First-principles data

Compound & Symmetry & Case & experiment & Theory & Remark & Result \\
\hline
Ru-Ga compound RuGa2 & Fddd & - & optical gap = 0.85 eV (298 K) & HSE06 hybrid DFT & - & computed Eg 0.61 eV \\
hcp zinc & - & started as hcp & band gap = 0 eV (a metal, no gap) & MS1 & - & computed Eg 0.00 eV \\
SnSi5C6 & P31m & - & - & PET-MAD-S 1.6 (machine-learned potential) & - & Voigt–Reuss–Hill shear modulus 157.8 GPa; Hill-averaged Young's modulus 374.1 GPa; elastic constant C11 434.2 GPa; elastic constant C12 106.7 GPa; elastic constant C13 58.50 GPa; elastic constant C33 469.4 GPa \\
molybdenum tin antimonide Mo2Sn3Sb & Fmm2 & - & - & HSE06 hybrid DFT & - & ΔHf -0.01 eV atom⁻¹ \\
TaNb2Si2C5 & P3m1 & - & - & r2SCAN+D3(BJ)-ATM & - & atomic volume 12.6 Å3/atom \\
TaZrMoP3 & R3 & - & - & r2SCAN meta-GGA & - & ΔHf -1.01 eV atom⁻¹ \\
wurtzite-derived Zn2PN3 & - & -1% uniaxial strain along [100] & - & WC & - & computed direct gap Eg,dir 3.360 eV \\
ordered In0.25Al0.75P0.5As0.5 & Amm2 & +1.2% uniaxial strain along [100] & - & GLLB-SC & - & computed direct gap Eg,dir 2.219 eV \\
InSbSe4 & C2/m & - & - & PET-OMAD-S (machine-learned potential) & without LO-TO splitting & maximum zone-center phonon frequency (no LO-TO splitting) 214 cm⁻¹ \\
Pt-Ag compound PtAg & P-6m2 & - & - & MS2 & - & ΔHf -0.02 eV atom⁻¹ \\
HgSbP & Cm & -0.8% uniaxial strain along [010] & - & rVV10 & - & electronic DOS in a window of about ±0.2 eV centered on the Fermi energy 0.122 states/eV per atom; energy relative to the unstrained structure 0.189 meV/atom; σ_uniaxial (tensile > 0) -0.348 GPa \\
MgCdZnSe3 & P1 & - & - & r2SCAN meta-GGA & - & mh* (harmonic average over directions) 0.368 m₀; largest normal-mode wavenumber at the simulation cell's Brillouin-zone center 292.2 cm⁻¹; alloy formation enthalpy from the Cc parent compounds Mg2ZnSe3 and Cd2ZnSe3 0.262 meV/atom \\